AgZn2InTe4 in I-42m, #121 was studied in HSE, where its computed band gap equals 1.53 eV.

Within r²SCAN, BaTiOF4 in Pbcm, #57 is found to have a volume of 14.0 Å³ per atom. Experiment gives it a volume of 14.02 Å³/atom (diffraction).

Within r²SCAN+U, the (10-11) surface of CuRu3O12 in R3c is found to have a surface energy of 0.11 J/m².

ThNi2In2 in P4/nmm was studied in r²SCAN, where its energy of formation equals -0.32 eV per atom.

Sc3Se4 in Cmmm, #65 was studied in r²SCAN, where its computed band gap equals 0.00 eV.

Hg3TeSe2 in Cc, #9 was studied in r²SCAN+rVV10, where its volume equals 30.8 Å³ per atom.

Hg2CdTeSe2 in Cmc2_1, #36 was studied in r²SCAN+rVV10, where its volume equals 30.7 Å³ per atom.

CuAlTeSe in I212121 was studied in DD-r²SCANH with spin-orbit coupling, where its excess of the least direct gap over the band gap by DD-r2SCANH equals 0.00 eV.

Within r²SCAN, TiV2C2 in Immm, #71 is found to have a density of 5.22 g/cm³, an energy above competing phases of 13 meV/atom, a cohesive energy of 6.58 eV/atom and a states at Fermi level of 0.36 per eV per atom.

TiNb2C3 in P-3m1, #164 was studied in r²SCAN, where its volume equals 10.9 Å³ per atom.

Within optB86b-vdW, HfAg in P4/nmm, #129 is found to have a density of Hf d states at the Fermi level of 0.66 per eV per Hf atom.

TaVGa in Cmcm was studied in r²SCAN, where its density equals 11.01 g/cm³, its energy above competing phases equals 45 meV/atom, its cohesive energy equals 5.40 eV/atom and its states at Fermi level equals 0.66 per eV per atom.